| formula | space group | case | experimental value | theory | remark | result |
|---|---|---|---|---|---|---|
| hexagonal AgSrP | No. 194 | in the unit cell of BaAgP | - | HSE | - | calculated band-gap energy 0.40 eV |
| orthorhombic CuPtLa2 | No. 38 | - | - | HSE | - | bulk modulus K 63 GPa |
| orthorhombic SnMoTi2 | No. 63 | - | - | GGA-PBEsol | - | bulk modulus K 154 GPa |
| cubic PtRuZrSc | No. 216 | biaxially strained by +1% in the (001) plane | - | GGA-PBEsol | - | V/N 17.0 Å3/atom |
| hexagonal Ni2Si3 | No. 194 | - | - | rMS-RPBEl | - | E_f -0.37 eV/atom |
| cubic AlY3N | No. 221 | - | - | HSE | doubtful: it includes the strain energy of another functional's geometry | E_f -1.06 eV/atom |
| cubic Ti3Te | No. 221 | - | - | MACE-MPA-0 (machine-learned potential) | - | V/N 17.4 Å3/atom |
| monoclinic Al3InAsSb3 | No. 8 | - | - | r2SCAN+D3(BJ) | doubtful | mean electronic dielectric constant ε∞ 10.72; static refractive index n(0) averaged over directions 3.275 |
| cubic Ag3SbO4 | No. 218 | - | - | HISS | doubtful | calculated band-gap energy 1.58 eV |
| Ba2AuCu | R3m | - | - | PET-OMAD-S (machine-learned potential) | - | E_f -0.29 eV/atom |
| monoclinic MgHg2STe2 | No. 8 | - | - | r²SCAN | - | E_f -0.52 eV/atom |
| Ga3Bi3TeSe5 | Cm | - | - | GW (G₀W₀@HSE06) | - | calculated band-gap energy 0.33 eV |
| tetragonal Hf3Se2 | No. 139 | +0.5% strain applied along the [110] axis | - | r2SCAN-L | - | electronic density of states near the Fermi level (within about 0.2 eV) 0.310 states/eV per atom |
| Tl2SnPbS3 | Cm | - | - | r²SCAN | - | cell parameter a 13.86 Å; b 4.136 Å; c-axis length 6.926 Å; ρ 6.985 g/cm3; average nearest-neighbor distance 2.734 Å; lattice parameter β (conventional cell) 95.91 deg |
| monoclinic MgSr5Se4S2 | No. 12 | - | - | r²SCAN | doubtful | CBM effective mass 0.41 m_0 |
| alpha-BeO | - | biaxially strained by +1.5% in the (11-20) plane, cell otherwise fixed | unstrained BeO (wurtzite, P63mc): band gap 10.6 eV | PBE0 | - | calculated band-gap energy 9.93 eV |